In experiments on GaN (P63mc), the volume is 11.52 Å³/atom (diffraction). r²SCAN predicts that wurtzite GaN (P6_3mc, hexagonal) has a V/N of 11.4 A^3/atom.

Experimentally, Zr2Ag (I4/mmm) has a volume of 21.08 Å³/atom (diffraction). PET-MAD (a learned potential that was trained on r²SCAN), at its own relaxed structure and not DFT's predicts that Zr2Ag (I4/mmm, tetragonal) has a V/N of 21.4 A^3/atom.

PET-OMATPES (a learned potential that was trained on r²SCAN), at its own relaxed structure and not DFT's predicts that ZrAu2 (I4/mmm, tetragonal) has a V/N of 18.8 A^3/atom.

Measurements on La3Te4 (I-43d) find a volume of 31.79 Å³/atom (diffraction). PBE predicts that Th3P4-type La3Te4 has a V/N of 32.5 A^3/atom.

Experiment gives YbAs (Fm-3m) a volume of 23.12 Å³/atom (diffraction). BLYP gives B1 YbAs a V/N of 26.0 A^3/atom.

r²SCAN gives rock-salt HfC (Fm-3m) a V/N of 12.5 A^3/atom.

In experiments on CuAlO2 (R-3m), the volume is 10.04 Å³/atom (diffraction). HSE06 gives delafossite CuAlO2 (R-3m, rhombohedral) a V/N of 10.0 A^3/atom.

In experiments on TiOCl (Pmmn), the volume is 17.06 Å³/atom (diffraction). PBE+D3 predicts that TiOCl (Pmmn, orthorhombic) has a V/N of 16.0 A^3/atom.

Measurements on PbB4O7 (Pmn21) find a volume of 8.58 Å³/atom (293 K, diffraction). MACE-MPA-0 (a learned potential that was trained on PBE), at its own relaxed structure and not DFT's gives PbB4O7 (Pmn2_1, orthorhombic) a V/N of 8.8 A^3/atom.

AM05 predicts that NbFeSb (F-43m, cubic) has a V/N of 16.9 A^3/atom.

HSE06 predicts that cubic Mg2Ge has a V/N of 21.7 A^3/atom.

B3LYP predicts that La3Ni (Pnma, orthorhombic) has a V/N of 32.6 A^3/atom.

Measurements on VAu2 (Cmcm) find a volume of 15.93 Å³/atom (diffraction). vdW-DF2 gives VAu2 (Cmcm, orthorhombic) a V/N of 18.9 A^3/atom.

Measurements on Ag7AsS6 (P213) find a volume of 20.52 Å³/atom (diffraction). vdW-DF-cx gives argyrodite-type Ag7AsS6 a V/N of 19.9 A^3/atom.

In experiments on CdGeP2 (I-42d), the volume is 22.15 Å³/atom (diffraction). HSE06 gives chalcopyrite CdGeP2 a V/N of 22.5 A^3/atom.

Experiment gives LaScO3 (Pnma) a volume of 13.31 Å³/atom (diffraction). PBE+D3 predicts that orthorhombic LaScO3 has a V/N of 13.3 A^3/atom.

As measured, WC (P-6m2) has a volume of 10.38 Å³/atom (diffraction). HSE06 gives hexagonal WC (P-6m2, hexagonal) a V/N of 10.3 A^3/atom.

RPBE gives half-Heusler LiCdP (F-43m) a V/N of 19.8 A^3/atom.

Measurements on MoF5 (C2/m) find a volume of 14.65 Å³/atom (diffraction). r²SCAN+D3 gives MoF5 (C2/m, monoclinic) (remark: D3 may have made this false) a V/N of 13.8 A^3/atom.

When NaAsSe2 (Pbca) is measured, the volume is 26.13 Å³/atom (diffraction). rev-vdW-DF2 predicts that NaAsSe2 (Pbca, orthorhombic) has a V/N of 26.1 A^3/atom.

In the lab, LiAlSi2O6 (C2/c) shows a volume of 9.71 Å³/atom (54 K, diffraction). HSE06 gives LiAlSi2O6 (C2/c) a V/N of 9.8 A^3/atom.

In experiments on Sr3Ti2O7 (I4/mmm), the volume is 12.92 Å³/atom (diffraction). r²SCAN gives Ruddlesden–Popper Sr3Ti2O7 (I4/mmm) a V/N of 12.9 A^3/atom.

As measured, MgF2 (P42/mnm) has a volume of 10.73 Å³/atom (diffraction). PBEsol gives rutile MgF2 a V/N of 11.0 A^3/atom.

In the lab, Mg2SiO4 (Pnma) shows a volume of 10.37 Å³/atom (298 K, diffraction). revTPSS predicts that forsterite (Mg2SiO4) (Pnma, orthorhombic) has a V/N of 10.5 A^3/atom.